| Crystal | System | Theory | Result | measured |
|---|---|---|---|---|
| cubic zirconium carbide | sheared by +3.38% between the [110] and [001] axes | CHGNet 0.3.0 (machine-learned potential) | strain energy 4.217 meV atom⁻¹; τ 2.787 GPa | - |
| delafossite silver indium oxide | +4.5% (0001) biaxial strain | vdW-DF-cx | V/N 16.0 Å³ per atom | unstrained AgInO2 (R-3m): volume 14.63 Å³/atom (diffraction) |